First-principles data

ScGaAlN3 (I4mm) by PET-OMat-S (machine-learned potential) → incompressibility 210 GPa
Al2Ni (#11) by SevenNet-0 (machine-learned potential) → atomic volume 13.4 Å^3/atom
Mg2TaN3 (C2/c) by LDA → electron effective mass m* 0.56 m0
Au3Pt2Ba (#65) by HSE06 → electronic DOS in a window of about ±0.4 eV centered on the Fermi energy 0.228 states/eV per atom, isotropic shear modulus μ (Hill approximation) 49.36 GPa, Hill-averaged Young's modulus 129.7 GPa, maximum zone-centre vibrational frequency of the computational cell 179.6 cm⁻¹, enthalpy of mixing ΔH_mix from the P6/mmm end members BaPt5 and BaAu5 -61.96 meV atom⁻¹, ν_VRH 0.314
Bi3Rb3Te2SSe3 (#8) by r²SCAN → lowest ω_opt(Γ) (< 0 if imaginary) 32.83 cm⁻¹
AlAu4Ti (#65) by r²SCAN (remark: without LO-TO splitting) → maximum zone-center phonon frequency (no LO-TO splitting) 231 cm⁻¹
Pd2InAu (#123) by PBEsol → lowest ω_opt(Γ) (< 0 if imaginary) 108.8 cm⁻¹
MgAgAlTe3 (Cm) by PET-OMat-S (machine-learned potential) → incompressibility 38 GPa
wurtzite aluminum arsenide (#186) by HSE03 → calculated direct band gap 2.346 eV; vs experiment: AlAs (zinc blende, F-43m): smallest direct gap = 2.9 eV (photoresponse of surface barrier contact)
Al2Ga4InSb7 (#160) by r²SCAN → atomic volume 29.9 Å^3/atom
scheelite-type lead molybdate by HSE06 → calculated VBM–CBM gap 3.74 eV
CaAuAs (P-6m2) by mBEEF → atomic volume 22.8 Å^3/atom
ZnCuAgSiTe2Se2 (#1) by PBEsol → atomic volume 24.6 Å^3/atom
MoPt2-type Pt2W by HSE12 → calculated VBM–CBM gap 0.00 eV
LN-type zinc metastannate, +2% biaxial strain in the (11-20) plane by HSE06 → calculated direct band gap 2.867 eV; vs experiment: unstrained ZnSnO3 (R3c): band gap = 3.4 eV
PtSn2Se6 (#162), +0.75% biaxial strain in the (0001) plane by r2SCAN+rVV10 → unit-cell parameter a 6.588 angstrom, unit cell dimension c 6.071 angstrom, mass density 6.595 g cm⁻³, average nearest-neighbor distance 2.564 angstrom, shortest center-to-vertex distance in the Pt coordination polyhedron 2.521 angstrom, distance from platinum to the furthest atom in its first coordination sphere 2.521 angstrom
Pt5Mn (#65), -2% biaxial strain in the (010) plane by r2SCAN+rVV10 → net spin moment 0.89 μB per atom
2H-niobium disulfide, +3% uniaxial strain along [11-20] by revTPSS → electronic DOS in a window of about ±0.2 eV centered on the Fermi energy 0.920 states/eV per atom
CuNa4CsO2Se (#123) by PBEsol+U (remark: doubtful) → mean electronic dielectric constant ε_∞ 3.876, mean long-wavelength refractive index 1.969
silver aluminium selenide (#156), on the lattice of AgAlS2 by MACE-MPA-0+D3(BJ) (machine-learned potential) (remark: without LO-TO splitting) → maximum zone-center phonon frequency (no LO-TO splitting) 406 cm⁻¹
AuLaS2 (#12) by RPA@r2SCAN → heat of formation -1.48 eV atom⁻¹
Sc3Pb (P63/mmc) by optB86b-vdW → electronic DOS in a window of about ±0.2 eV centered on the Fermi energy 1.960 states/eV per atom
niobium (#70) by TPSS (remark: doubtful: it includes the strain energy of another functional's geometry) → structural energy difference ΔE relative to the bcc phase 156.4 meV atom⁻¹
LaBN2 (#166), -0.75% biaxial strain in the (10-10) plane by r²SCAN → unit-cell parameter a 3.943 angstrom, unit cell dimension c 14.92 angstrom, mass density 4.440 g cm⁻³, average nearest-neighbor distance 1.637 angstrom, shortest center-to-vertex distance in the B coordination polyhedron 1.336 angstrom, distance from boron to the furthest atom in its first coordination sphere 1.336 angstrom